Simulation summary

DFT-PBE run on WTaTe4, isolated sheet finished: work function Φ = 4.9 eV
DFT-PBEsol run on trigonal GaInPAs in P3m1, trigonal, -1.6% (0001) biaxial strain finished: lowest zone-center optical phonon frequency (negative if imaginary) = 48.11 cm^-1
DFT-PBE run on tetragonal Ni2Pt2Co2RuMn in P4/mmm, tetragonal, -2.4% (001) biaxial strain finished: out-of-plane strain ε⊥ for the (001) orientation = 2.937 %
WC run on tetragonal Ni6SbSe2 in I4mm, tetragonal finished: atomic volume = 14 Å^3/atom
DFT-PBE run on orthorhombic Ni6Pd3PtCo2 in Pmm2, orthorhombic finished: atomic volume = 13 Å^3/atom
DFT-HSE06 run on moly disulfide (MoS2), isolated sheet, +0.8% equibiaxial in-plane strain finished: calculated minimum vertical band gap = 2.204 eV
DFT (LDA) run on cubic VLi3S4 in P-43m, cubic finished: atomic volume = 24 Å^3/atom
PET-OMAD-S+D3(BJ) (machine-learned potential) run on orthorhombic Ga3InSbAs3 in Pmm2, orthorhombic finished: enthalpy of formation = -0.2 eV per atom
DFT-PBEsol run on tetragonal GaNiV2N in P4/mmm, tetragonal, using the Mn2NiGaN cell parameters finished: electronic DOS in a window of about ±0.2 eV centered on the Fermi energy = 0.492 states/eV per atom, maximum site-projected spin moment = 0.000 μ_B
PBE+U run on Fe3SO6 in R3 finished: lattice constant a = 5.363 Å, length of lattice vector c = 15.02 Å
DFT-PBEsol run on tetragonal MoMnB2 in I-4m2, tetragonal finished: magnetization M = 0.4 μB per atom
DFT-PBE run on tetragonal Bi4As in I4/mmm, tetragonal finished: GH = 14.42 GPa, VRH-averaged elastic modulus E = 36.17 GPa, elastic stiffness constant C11 = 38.94 GPa, elastic stiffness constant C12 = 14.09 GPa, elastic stiffness constant C13 = 17.86 GPa, elastic stiffness constant C33 = 44.65 GPa
TASK run on rhombohedral WSTe in R3m, rhombohedral, P = 4 GPa finished: calculated minimum vertical band gap = 1.668 eV
DFT-PBE run on fcc copper finished: electronic DOS in a window of about ±0.2 eV centered on the Fermi energy = 0.296 states/eV per atom, avg. Fermi velocity vF = 10.94 10⁵ m/s
DFT-PBE run on YInN2 in P4/mmm, at 3 GPa finished: elastic stiffness constant C44 = 105.9 GPa
PBE+D3+SOC run on rhombohedral GaInAs2 in R-3m, rhombohedral, +1.6% (0001) biaxial strain finished: electronic DOS in a window of about ±0.2 eV centered on the Fermi energy = 0.547 states/eV per atom, avg. Fermi velocity vF = 7.581 10⁵ m/s
PET-OMat-S (machine-learned potential) run on tetragonal Co6MoW in P4/mmm, tetragonal (remark: without LO-TO splitting) finished: highest Γ-point phonon frequency = 252 cm^-1
DFT-r2SCAN run on orthorhombic W2TeO9 in Cmmm, orthorhombic (remark: doubtful: it includes the strain energy of another functional's geometry) finished: enthalpy of formation = -1.8 eV per atom
DFT-PBEsol run on tetragonal Ga4Na in I4/mmm, tetragonal, +1% [001] uniaxial strain (remark: doubtful) finished: length of lattice vector c = 11.33 Å, minimum first-shell distance around Ga = 2.505 Å; vs measured: unstrained Ga4Na (I4/mmm): a = 4.226, c = 11.263 Å
DFT-PBE run on rhombohedral Mn12Re12W5 in R3m, rhombohedral finished: atomic volume = 14 Å^3/atom
DFT-PBEsol run on orthorhombic Sn8AuCo in C222, orthorhombic, uniaxial [100] strain of -3%, laterally clamped finished: mean nearest-neighbor separation = 2.666 Å, minimum first-shell distance around Sn = 2.632 Å, longest Sn–X distance (X = first-shell neighbor) = 3.209 Å
DFT (LDA) run on Sb4Se3Te3, isolated sheet finished: calculated minimum vertical band gap = 0.576 eV
RPBE run on Cd4Mn2Se3Te3 in Pm, -1.2% biaxial strain in the (001) plane finished: maximum site-projected spin moment = 4.229 μ_B
DFT-PBEsol run on In2O in Pn-3m finished: lowest zone-center optical phonon frequency (negative if imaginary) = -96.52 cm^-1